DFT results

We ran HSE06 on In6GaSb7 in R3 and found that its computed direct gap E_g,dir is 0.307 eV.
When PbGe11Si2 in R3m is calculated with r2SCAN, the density of states within about 0.4 eV of the Fermi energy is 0.087 states/eV per atom.
We ran HSEsol on CaLaRh4Ge4 in P4/mmm and found that its density of states within about 0.2 eV of the Fermi energy is 0.295 states/eV per atom.
When LaTa2Fe3 in P4/mmm (spins alternating (110) planes) is calculated with PBEsol, the density of states within about 0.4 eV of the Fermi energy is 0.900 states/eV per atom, the largest atomic spin magnetic moment is 0.000 μB and the E − E_FM (reference started ferromagnetic) is -2.07 meV per Fe atom.
When V2Nb3MoC4 in P3m1 is calculated with PET-OMat-S (machine-learned potential), the lowest q = 0 optical phonon frequency ν_opt (minus sign if imaginary) is -71.68 cm^-1.
We ran PBEsol on WCrNi6 in Pmm2 (uniaxial strain ∥ [010]: +2%, transverse dimensions constant) and found that its magnetic moment per atom is 0.00 μ_B/atom.
We ran PBEsol on TlKIn2O2 in Cm (at 4 GPa) and found that its computed energy gap is 0.00 eV.
When SrGaSiH in P3m1 is calculated with HSE06, the electron effective mass is 0.27 m₀.
When Ge2BiSbTe5 in P1 is calculated with HSE06, the computed direct gap E_g,dir is 0.468 eV.
When Ru8Al in I4/mmm is calculated with PBEsol, the density of states within about 0.2 eV of the Fermi energy is 1.547 states/eV per atom.
As measured, NbNi3 (I4/mmm) has a volume of 12.14 Å³/atom (diffraction). We ran SevenNet-l3i5 (machine-learned potential) on γ''-NbNi3 and found that its atomic volume is 12.4 Å3/atom.
We ran PBEsol on Si5CSn4 in R3m (ε_biax = -1% in the (11-20) plane) and found that its density of states within about 0.2 eV of the Fermi energy is 0.098 states/eV per atom, its strain energy per atom is 2.262 meV atom⁻¹ and its mean biaxial stress (tension positive) is -1.510 GPa.